DFT results

At the DFT-LDA level, rock-salt columbium carbide shows a DOS within ~0.2 eV of EF of 0.357 states/eV per atom and a mean Fermi velocity ⟨vF⟩ of 8.242 10⁵ m/s.
According to GGA-PBE, rhombohedral RuIrSi4 (R-3m, #166) (keeping the RuCoSi4 lattice) has a DOS within ~0.2 eV of EF of 0.367 states/eV per atom.
At the r²SCAN level, cubic V6CoNi (Pm-3, #200) (ε_[001] = +3%, uniaxial) shows a DOS within ~0.2 eV of EF of 1.007 states/eV per atom, an E(ε) − E(0) of 11.78 meV atom⁻¹ and a longitudinal stress in uniaxial tension (+) or compression (−) of 10.15 GPa.
At the GFN1-xTB (tight binding) level, trigonal ordered Ge0.5Si2Sn0.5C2 (P3m1, #156) (biaxial ε∥ = -0.75%, (0001) plane) shows a DOS within ~0.2 eV of EF of 0.299 states/eV per atom, an E(ε) − E(0) of 1.885 meV atom⁻¹ and a ⟨σ∥⟩ (tension positive) of -2.961 GPa.
At the GGA-PBE level, orthorhombic Ti4CN3 (Pmmm, #47) shows a DOS within ~0.2 eV of EF of 0.387 states/eV per atom.
At the GGA-PBE level, tetragonal GeInSbTe4 (I-4m2, #119) (keeping the GeBiSbTe4 lattice) (remark: doubtful) shows a DOS within ~0.2 eV of EF of 0.342 states/eV per atom.
According to revPBE, tetragonal Ba2BiTaO6 (P4/mmm, #123) has a DOS within ~0.2 eV of EF of 0.096 states/eV per atom.
According to DFT-LDA, tetragonal Ba2BiNbO6 (P4/mmm, #123) has a DOS within ~0.2 eV of EF of 0.115 states/eV per atom.
At the GGA-PBEsol level, rhombohedral PbCdSeTe (R3m, #160) (keeping the HgCdSeTe lattice) shows a DOS within ~0.2 eV of EF of 0.102 states/eV per atom.
At the rev-vdW-DF2 level, AlBAs2 (C2/m) shows a DOS within ~0.2 eV of EF of 0.103 states/eV per atom.
According to rSCAN, tetragonal Ca2TiMoO6 (I4/m, #87) (keeping the Sr2TiMoO6 lattice) has a DOS within ~0.2 eV of EF of 0.339 states/eV per atom and a spin polarisation of the electronic states near the Fermi level of 88.37 %.
According to GGA-PBEsol, trigonal Ga2InAsSb2 (P3m1, #156) has a DOS within ~0.2 eV of EF of 0.075 states/eV per atom.
At the GGA-PBE level, cubic Sn4Ge3C (P-43m, #215) (ε_[111] = +2.4%, uniaxial) (remark: doubtful) shows a DOS within ~0.2 eV of EF of 0.143 states/eV per atom.
According to PBE+D3(BJ), cubic Sn3C5 (P-43m, #215) (remark: doubtful) has a DOS within ~0.2 eV of EF of 0.157 states/eV per atom.
At the DFT-LDA level, tetragonal dinickel boride (I4/mcm, #140) (biaxial ε∥ = -1%, (110) plane) shows a DOS within ~0.2 eV of EF of 0.623 states/eV per atom.
At the GGA-PBEsol level, tetragonal V2RuFe (P4/mmm, #123) (biaxial ε∥ = -0.8%, (100) plane) shows a DOS within ~0.2 eV of EF of 1.240 states/eV per atom, a spin polarisation of the electronic states near the Fermi level of 43.76 %, a max. atomic spin moment ms of 1.239 μB, an E(ε) − E(0) of 1.779 meV atom⁻¹ and a ⟨σ∥⟩ (tension positive) of -2.651 GPa.
At the GGA-PBEsol level, trigonal TaNbVN3 (P3m1, #156) shows a DOS within ~0.2 eV of EF of 0.117 states/eV per atom.
At the GGA-PBE level, rhombohedral PbSnAsBi (R3m, #160) shows a DOS within ~0.2 eV of EF of 0.435 states/eV per atom and a mean Fermi velocity ⟨vF⟩ of 6.945 10⁵ m/s.
According to GGA-PBE, rock-salt scandium monobismuthide has a DOS within ~0.2 eV of EF of 0.199 states/eV per atom, a mean Fermi velocity ⟨vF⟩ of 6.064 10⁵ m/s, a Hill-averaged shear modulus GH of 31.08 GPa, a Young's modulus (Voigt–Reuss–Hill average) of 79.30 GPa, a C11 of 132.7 GPa and a C12 of 22.00 GPa.
At the WC level, monoclinic ordered Zr0.5Ti0.5Si (P21/m, #11) (biaxial ε∥ = +2%, (100) plane) shows a DOS within ~0.2 eV of EF of 0.292 states/eV per atom.
At the GGA-PBEsol level, TaNb3Mo2 (P-3m1) shows a DOS within ~0.2 eV of EF of 0.849 states/eV per atom.
At the PBE+SOC level, an isolated sheet of TaWS2Se2 (+1.6% in-plane uniaxial strain perpendicular to the shortest lattice vector, other dimensions fixed) shows a DOS within ~0.2 eV of EF of 0.445 states/eV per atom.
According to DFT-LDA, orthorhombic CoAl2 (Cmmm, #65) (keeping the TiAl2 lattice) has a DOS within ~0.2 eV of EF of 0.703 states/eV per atom.
According to PBE+D3(BJ), rhombohedral GeSc2Se2Te2 (R-3m, #166) (P = 3 GPa) has a DOS within ~0.2 eV of EF of 0.829 states/eV per atom.
At the DFT-LDA level, bcc elemental iron shows a DOS within ~0.2 eV of EF of 0.961 states/eV per atom, a mean Fermi velocity ⟨vF⟩ of 4.215 10⁵ m/s, a spin polarisation of the electronic states near the Fermi level of 41.43 % and a max. atomic spin moment ms of 2.075 μB. Measurements on Fe (Im-3m) find an ordered moment of 2.2 μB (for Fe, by neutron scattering).
According to vdW-DF-cx, orthorhombic Ta3VC4 (Pmmm, #47) (keeping the Ta3NbC4 lattice) has a DOS within ~0.2 eV of EF of 0.423 states/eV per atom.
At the r²SCAN level, monoclinic Nb2Mo2CN3 (P2/m, #10) shows a DOS within ~0.2 eV of EF of 0.256 states/eV per atom.
According to rVV10, rhombohedral ordered In0.5Al0.5P0.5Sb0.5 (R3m, #160) (biaxial ε∥ = +2%, (0001) plane) has a DOS within ~0.2 eV of EF of 0.056 states/eV per atom.
According to GGA-PBE, K2AuPCl6 (Fm-3m) has a DOS within ~0.2 eV of EF of 0.064 states/eV per atom.
According to DFT-LDA, rhombohedral YPt3B (R-3m, #166) has a DOS within ~0.2 eV of EF of 0.453 states/eV per atom.
At the optB88-vdW level, hexagonal TiSeTe (P-6m2, #187) (keeping the MoSeTe lattice) shows a DOS within ~0.2 eV of EF of 0.643 states/eV per atom.
According to DFT-LDA, Ge5Sn (I-4m2) (+1.5% uniaxial strain along [001]) has a DOS within ~0.2 eV of EF of 0.053 states/eV per atom, an E(ε) − E(0) of 1.309 meV atom⁻¹ and a longitudinal stress in uniaxial tension (+) or compression (−) of 1.174 GPa.